Computed values

LAK gives a neutral silicon-on-germanium antisite (Si_Ge) in GeSi₂N₄ (P2₁/m) (28-atom cell, from the pure elements) (remark: doubtful: it includes the strain energy of another functional's geometry) a formation energy of -2.44 eV.
rSCAN gives a neutral missing antimony atom (v_Sb) (site 2 of 2) in Al₂Ga₂AsPSb₂ (Pm) (32-atom cell) (remark: doubtful: the moment doesn't fit the electron count, so bands are partly filled on this k-mesh) a net spin magnetisation per cell of 0.667 μB and a largest local magnetic moment (spin contribution) of 0.044 μB.
DFT (LDA) predicts that P substituting for N in w-BN (P63mc) (1 in 18) has a substitution energy of 7.12 eV.
WC gives a nanosheet of Sc₄S₃Se₃ a CBM depth below vacuum of 5.01 eV.
DFT (LDA) predicts that a nanosheet of Ge₂SSe has an ionisation energy of 4.59 eV.
rev-vdW-DF2 gives CdI2-type iron diiodide an average DOS within approximately ±0.4 eV of the Fermi level of 1.030 states/eV per atom and a largest local magnetic moment (spin contribution) of 3.339 μB. Experiment gives FeI2 (P-3m1) an ordered moment of 3.7 μB (for Fe).
PET-OMat-S (machine-learned potential) predicts that InGa₄AlN₆ (P3m1) has a formation enthalpy of -0.53 eV atom⁻¹.
DFT-r2SCAN predicts that the (112̄0) surface of MoTiC₂ (P6̄m2) (5.4 Å film) (remark: doubtful: the cells may differ in a second way, such as a distortion that only some of them made, so their differences needn't come from the stated change) has an average DOS within approximately ±0.2 eV of the Fermi level of 0.473 states/eV per atom.
MACE-MPA-0 (machine-learned potential) gives VTaO4 (I41md) a V/N of 11.6 Å³/atom.
DFT-PBE predicts that the (112̄0) surface of caesium hexafluorobismuthate (R3̄) (8.0 Å film) (remark: doubtful: it includes the strain energy of another functional's geometry) has a surface energy of 0.07 J m-2.
DFT (LDA) predicts that the (001) surface of rock-salt RbCl (Fm-3m) (9.8 Å film) (remark: doubtful: it includes the strain energy of another functional's geometry) has a surface energy of 0.18 J m-2.
PBE+D3(BJ) predicts that Mo₄S₃Se₃Te₂ (Pm) has a unit-cell parameter a of 5.670 angstrom, a cell parameter along the b axis of 3.277 angstrom and a c-axis lattice parameter of 12.78 angstrom.
DFT-PBE gives the (010) surface of MgV2O6 (C2/m) (5.2 Å film) a CBM depth below vacuum of 5.09 eV.
DFT-PBEsol gives a neutral O vacancy (site 2 of 2) in MgZn2O3 (Immm) (30-atom cell) a theoretical maximum bandgap in the neighbourhood of the Fermi energy of 1.941 eV and a theoretical energy of the lowest unoccupied state relative to the highest occupied state of 1.941 eV. Experimentally, MgZn2O3 (alloy, P63mc) has a band gap of 3.99 eV (film, optical transmission).
DFT-PBE gives N substituting for O (next to 3 Mg and 1 Zn) in MgZnO2 (P3m1) (1 in 16) a net spin magnetisation per cell of 1 μB and a largest local magnetic moment (spin contribution) of 0.440 μB.
DFT (LDA) predicts that the (0 1 0) surface of titanium(IV) oxide (Pnma) (7.5 Å film) has an ionisation energy of 8.04 eV. Experiment gives TiO2 (anatase, I41/amd) an ionisation energy of 7.3 eV (valence band maximum relative to vacuum).
DFT-PBE predicts that WMoN₂ (P3m1) has an average DOS within approximately ±0.4 eV of the Fermi level of 0.393 states/eV per atom.
r²SCAN+D3(BJ) predicts that the (010) surface of Ga (Cmce) (3.8 Å film) (remark: doubtful) has an average DOS within approximately ±0.2 eV of the Fermi level of 0.385 states/eV per atom.
DFT-r2SCAN predicts that the (0 0 1) surface of B1 ytterbium(II) telluride (15.6 Å film) (remark: 4f levels left out) has a CBM depth below vacuum of 2.93 eV.
PBE+D3(BJ) predicts that a substitutional bromine impurity at the selenium site (Br_Se) (site 1 of 2) in HfSeS (P3̄m1) (1 in 16) (remark: doubtful) has a net spin magnetisation per cell of 0.243 μB and a largest local magnetic moment (spin contribution) of 0.026 μB.
MACE-MPA-0 (machine-learned potential) predicts that Fe₂Co₆PdPtNi₆ (I4mm) has a V/N of 11.8 Å³/atom.
PBE+D3(BJ) predicts that a nanosheet of α-tin(II) oxide (P4/nmm) (4 layers) has an ionisation energy of 4.21 eV. In the lab, SnO (P4/nmm) shows an ionisation energy of 4.65 eV (film, p-type, measured in air, photoelectron spectroscopy in air).
TPSS gives rock-salt germanium(II) sulfide a V/N of 20.0 Å³/atom. In experiments on GeS (Pnma), the volume is 20.48 Å³/atom (diffraction).
SCC-DFTB+LJ (tight binding) predicts that BC8 carbon has a theoretical direct band gap of 4.183 eV. When C (diamond, Fd-3m) is measured, the smallest direct gap is 7.3 eV.
PET-OMat-S (machine-learned potential) predicts that a neutral missing tellurium atom (v_Te) (site 2 of 4) in MgCd₃Te₄ (P3m1) (32-atom cell, from the pure elements) has a formation energy of 2.37 eV.
revTPSS gives a neutral tungsten-on-titanium antisite (W_Ti) in TiWAl₆ (P4/mmm) (32-atom cell) an average DOS within approximately ±0.4 eV of the Fermi level of 0.352 states/eV per atom.
DFT-r2SCAN predicts that the (112̄0) surface of eta-Hf₃N₂ (8.0 Å film) has a surface energy of 2.67 J m-2.
DFT-PBE predicts that the (10-10) surface of TaN (P-62m) (12.0 Å film) has an average DOS within approximately ±0.2 eV of the Fermi level of 0.351 states/eV per atom.
optB88-vdW gives the (10-11) surface of Ta2NbC3 (P-62m) (7.5 Å film) an E_vac − EF of 5.05 eV.
MACE-MPA-0 (machine-learned potential) gives Zr2CN (R-3m) a V/N of 12.6 Å³/atom.
DFT-PBE predicts that a neutral missing cadmium atom (v_Cd) in CdSiH₆ (R3̄) (32-atom cell, from the pure elements) (remark: doubtful) has a formation energy of 1.82 eV.
DFT-r2SCAN gives a neutral nickel-on-cobalt antisite (Ni_Co) in CoNi (R3̄m) (32-atom cell) a mean outward displacement of first-shell atoms from the defect site of 0.001 angstrom and a maximum host-atom displacement of 0.006 angstrom.